Q: What does r2SCAN give for L12 ZrIr₃ (Pm3̄m, No. 221) (ε_biax = +1% in the (001) plane) (remark: doubtful: differences from other cells or methods may come from unequal k-meshes, smearings or other settings; without LO-TO splitting)?
A: The highest optical phonon frequency at Γ is 203 1/cm.

Q: What does PBEsol give for FeAs (P6₃/mmc, No. 194) (lattice parameters set to FeSb values) (remark: without LO-TO splitting)?
A: The highest optical phonon frequency at Γ is 192 1/cm.

In experiments on Ge (Fd-3m), the highest zone-centre phonon is 300.5 cm⁻¹ (diamond cubic, 300 K, micro-Raman spectroscopy).
Task: estimate the PBE result for diamond-cubic Ge (Fd3̄m, No. 227) (remark: without LO-TO splitting).
Answer: highest optical phonon frequency at Γ 275 1/cm

Q: What does MACE-MPA-0 (machine-learned potential) give for Ag₂Cu₃InSn₂ (Pm, No. 6) (remark: without LO-TO splitting)?
A: The highest optical phonon frequency at Γ is 174 1/cm.

Q: What does r2SCAN give for ScIn₂GaO₆ (P6̄m2, No. 187) (remark: without LO-TO splitting)?
A: The highest optical phonon frequency at Γ is 669 1/cm.

Task: estimate the GFN1-xTB (tight binding) result for C₂Ge₅Si₅ (P3m1, No. 156) (remark: without LO-TO splitting).
Answer: highest optical phonon frequency at Γ 760 1/cm

Q: What does EAM (force field) give for tetrataenite (NiFe) (at a pressure of 10 GPa) (remark: without LO-TO splitting)?
A: The highest optical phonon frequency at Γ is 560 1/cm.

Q: What does PBE give for HfGeO₄ (Cmmm, No. 65) (remark: without LO-TO splitting)?
A: The highest optical phonon frequency at Γ is 773 1/cm.

As measured, unstrained H2CdO2 (P-3m1) has a highest zone-centre phonon of 3607 cm⁻¹ (powder, infrared absorption).
Task: estimate the PBE+D3(BJ) result for beta-H₂CdO₂ (ε_biax = -1.6% in the (0001) plane) (remark: without LO-TO splitting).
Answer: highest optical phonon frequency at Γ 3685 1/cm

Task: estimate the GFN1-xTB (tight binding) result for In₂PAs (P4̄m2, No. 115) (remark: without LO-TO splitting).
Answer: highest optical phonon frequency at Γ 327 1/cm

Experimentally, GeO2 (rutile, P42/mnm) has a highest zone-centre phonon of 870 cm⁻¹ (single crystal, B2g, Raman).
Task: estimate the MACE-MPA-0 (machine-learned potential) result for β-quartz GeO₂ (remark: without LO-TO splitting).
Answer: highest optical phonon frequency at Γ 933 1/cm

Q: What does PBEsol give for ScInO₃ (R3̄, No. 148) (remark: without LO-TO splitting)?
A: The highest optical phonon frequency at Γ is 604 1/cm.

In the lab, unstrained TlCl (Pm-3m) shows a zone-centre TO phonon of 63 cm⁻¹ (infrared reflectivity oscillator fit).
Task: estimate the PBE result for TlCl (Fm-3m) (+1.5% uniaxial strain along [001]) (remark: without LO-TO splitting).
Answer: highest optical phonon frequency at Γ 63 1/cm

Q: What does MACE-MPA-0+D3(BJ) (machine-learned potential) give for YAlS3 (R32) (remark: without LO-TO splitting)?
A: The highest optical phonon frequency at Γ is 364 1/cm.

Q: What does MACE-MPA-0 (machine-learned potential) give for Ba₂LaPaO₆ (Fm3̄m, No. 225) (remark: without LO-TO splitting)?
A: The highest optical phonon frequency at Γ is 736 1/cm.

Q: What does PBEsol give for AgCuCl₂ (R3m, No. 160) (at a pressure of 1.5 GPa) (remark: without LO-TO splitting)?
A: The highest optical phonon frequency at Γ is 283 1/cm.

Q: What does SevenNet-0 (machine-learned potential) give for GeSc₂S₂Te₂ (I4̄m2, No. 119) (remark: without LO-TO splitting)?
A: The highest optical phonon frequency at Γ is 239 1/cm.

Task: estimate the PET-OMat-S+D3(BJ) (machine-learned potential) result for SnHgSe2 (Cm) (remark: without LO-TO splitting).
Answer: highest optical phonon frequency at Γ 205 1/cm

Q: What does SevenNet-l3i5 (machine-learned potential) give for MgNiZn (Imma, No. 74) (remark: without LO-TO splitting)?
A: The highest optical phonon frequency at Γ is 334 1/cm.

Task: estimate the r2SCAN+rVV10 result for Pb2AlTaO6 (Fm-3m) (on the lattice of Ba2AlTaO6) (remark: without LO-TO splitting).
Answer: highest optical phonon frequency at Γ 789 1/cm

Q: What does PBEsol give for a two-dimensional crystal of In₄TeSSe₂ (remark: without LO-TO splitting)?
A: The highest optical phonon frequency at Γ is 266 1/cm.

Q: What does SevenNet-0 (machine-learned potential) give for Ga₂Al₂Sb₃As (Cm, No. 8) (remark: without LO-TO splitting)?
A: The highest optical phonon frequency at Γ is 292 1/cm.

Task: estimate the EAM (force field) result for PtAl₂ (I4/mmm, No. 139) (remark: without LO-TO splitting).
Answer: highest optical phonon frequency at Γ 286 1/cm

Experiment gives Cu2O (Pn-3m) a highest zone-centre phonon of 605 cm⁻¹ (cuprite, single crystal, infrared reflectance with Kramers-Kronig transformation).
Task: estimate the PET-OMAD-S (machine-learned potential) result for cuprite Cu₂O (remark: without LO-TO splitting).
Answer: highest optical phonon frequency at Γ 652 1/cm

Q: What does LDA give for SnSi₃ (P3m1, No. 156) (remark: without LO-TO splitting)?
A: The highest optical phonon frequency at Γ is 484 1/cm.

Task: estimate the PBEsol result for Sb2Si2O7 (Fd-3m) (remark: without LO-TO splitting).
Answer: highest optical phonon frequency at Γ 721 1/cm

In experiments on unstrained SrTiO3 (cubic perovskite, Pm-3m), the highest zone-centre phonon is 546 cm⁻¹ (earlier experimental reports).
Task: estimate the rigid-ion Morse (force field) result for cubic SrTiO₃ (ε_biax = -1% in the (111) plane) (remark: without LO-TO splitting).
Answer: highest optical phonon frequency at Γ 718 1/cm

Q: What does SevenNet-l3i5 (machine-learned potential) give for Ga₃AlNSb₃ (P3m1, No. 156) (remark: without LO-TO splitting)?
A: The highest optical phonon frequency at Γ is 530 1/cm.

Experiment gives unstrained SnO2 (rutile, P42/mnm) a highest zone-centre phonon of 779.2 cm⁻¹ (powder, Raman).
Task: estimate the MACE-MPA-0 (machine-learned potential) result for rutile SnO₂ (P4₂/mnm, No. 136) (uniaxial strain ∥ [001]: +3%) (remark: without LO-TO splitting).
Answer: highest optical phonon frequency at Γ 704 1/cm

Q: What does SevenNet-l3i5 (machine-learned potential) give for Sr₃HfTiO₇ (I4mm, No. 107) (remark: without LO-TO splitting)?
A: The highest optical phonon frequency at Γ is 666 1/cm.

Task: estimate the PET-OMat-S (machine-learned potential) result for TaNbNi₆ (P4/mmm, No. 123) (remark: without LO-TO splitting).
Answer: highest optical phonon frequency at Γ 240 1/cm

Q: What does PET-OMat-S (machine-learned potential) give for ZrHfN2 (Pmmn) (remark: without LO-TO splitting)?
A: The highest optical phonon frequency at Γ is 627 1/cm.